Calculated properties

When huntite-type NdAl3B4O12 is calculated with TASK, the largest spin moment on one atom is 2.871 μB.
We ran r2SCAN on F6 Fe1 V1 [R-3, No. 148] and found that its largest spin moment on one atom is 4.099 μB.
When Cs1 I6 Mn1 Rb1 [F-43m, No. 216] is calculated with MS0, the largest spin moment on one atom is 3.328 μB and the energy of mixing from Rb2MnI6 and Cs2MnI6 in the Fm-3m structure is 0.886 meV/atom.
We ran HSE06 on a Bi2 Ni1 O6(001) slab [P42/mnm, No. 136] (4.9 Å film) and found that its largest spin moment on one atom is 0.491 μB.
When a neutral v_K center (site 1 of 2) in Fe1 K1 S1 Se1 [P2, No. 3] (48-atom cell) is calculated with HSE06, the largest spin moment on one atom is 3.625 μB.
We ran PBEsol on a neutral Ce_i center in tetragonal CePdAl3 (25-atom cell) and found that its largest spin moment on one atom is 0.443 μB.
We ran r2SCAN on Co3 Ir5 Ru4 [P3m1, No. 156] and found that its largest spin moment on one atom is 1.961 μB.
We ran LDA on a (001)-oriented slab of Rb1 Se2 Ti1 (about 8 Å thick (on the ordered crystal's own axes)) and found that its largest spin moment on one atom is 0.695 μB.
When CuHgF5 [P-1] is calculated with r2SCAN, the largest spin moment on one atom is 1.056 μB.
When a neutral v_Rb center (12-fold site) in Na1 O2 Rb5 Te1 [P4/mmm, No. 123] (36-atom cell) is calculated with r2SCAN, the largest spin moment on one atom is 0.413 μB.
When an inverse trirutile Cr2TeO6(001) slab (9.1 Å film) is calculated with HSE03, the largest spin moment on one atom is 2.582 μB.
When a sheet of VCdI4 [C2/m] (1 layer) is calculated with HSE06+D3, the largest spin moment on one atom is 2.680 μB.
We ran r2SCAN on Ca1 O4 V2 [I41/amd, No. 141] and found that its largest spin moment on one atom is 1.604 μB. Measurements on Ca1 O4 V2 (monoclinic distorted CaFe2O4-type, P21/c) find an ordered moment of 0.97 μB (single crystal, for V, 6 K, single-crystal neutron diffraction).
We ran HSEsol on the (100) surface of BaCoO3 [Cmcm] (11.4 Å film) and found that its largest spin moment on one atom is 2.159 μB.
We ran PBEsol on the (010) surface plane of iron(II) tantalate (FeTa2O6) [C2/m, No. 12] (7.5 Å film) and found that its largest spin moment on one atom is 3.463 μB.
We ran MS-B86bl on Ca2Fe2O4BrCl [Cm] and found that its largest spin moment on one atom is 4.081 μB.
We ran PBEsol on Li2MoOF5 [Cm] and found that its largest spin moment on one atom is 0.510 μB.
We ran mBEEF on Cs1 F6 Re1 [R-3, No. 148] and found that its largest spin moment on one atom is 1.670 μB.
When Cd1 Co2 F6 [P-31m, No. 162] is calculated with BLYP, the largest spin moment on one atom is 2.672 μB.
We ran HISS on a P_O center (3-fold site) in F1 O3 Se1 Y1 [P21/c, No. 14] (1 in 12) (remark: doubtful: the result may have an error that comes from the set-up or the analysis) and found that its largest spin moment on one atom is 0.425 μB.
When Ca3 Fe1 O6 Rh1 [R-3c, No. 167] is calculated with r2SCAN, the largest spin moment on one atom is 3.955 μB.
We ran r2SCAN on an Au1 Co1 K2 O4(010) slab [Amm2, No. 38] (8.8 Å film) and found that its largest spin moment on one atom is 1.627 μB.
When Co substituting for Cu in SrCuO2 [Cmcm] (1 in 8) is calculated with PBEsol, the largest spin moment on one atom is 1.323 μB.
When a Cl_O center (4-fold site) in Mo1 N2 Na4 O2 [P-1, No. 2] (1 in 8) is calculated with r2SCAN (remark: doubtful: differences from other cells or methods may come from unequal k-meshes, smearings or other settings), the largest spin moment on one atom is 0.340 μB.
When a neutral v_Al center (next to 1 P and 3 Sb) in Al3 In1 P3 Sb1 [R3m, No. 160] (32-atom cell) is calculated with PBEsol+SOC, the largest spin moment on one atom is 0.203 μB and the largest orbital moment on one atom, in size is 0.002 μB.
We ran r2SCAN on a Fe1 Ge1 Mn1(010) slab [Pmmn, No. 59] (3.8 Å film) and found that its largest spin moment on one atom is 4.018 μB.
When PdNiF6 [R-3] is calculated with HSE12, the largest spin moment on one atom is 1.794 μB.
When MgV4O10 [P-1] is calculated with r2SCAN, the largest spin moment on one atom is 0.777 μB.
We ran r2SCAN on the (100) surface of InCrO3 [Pnma] (5.4 Å film) (remark: not the ground state) and found that its largest spin moment on one atom is 2.458 μB.
We ran HSE06 on a (111) film of K2VBr6 (about 12 Å thick (on the ordered crystal's own axes), with Cs for the outermost K) and found that its largest spin moment on one atom is 1.063 μB.
We ran HSE06 on Al1 In2 Mn1 S8 Zn2 [C2/m, No. 12] and found that its largest spin moment on one atom is 4.123 μB.
We ran r2SCAN on Ba2UCu2S5 [C2/m] and found that its largest spin moment on one atom is 2.077 μB.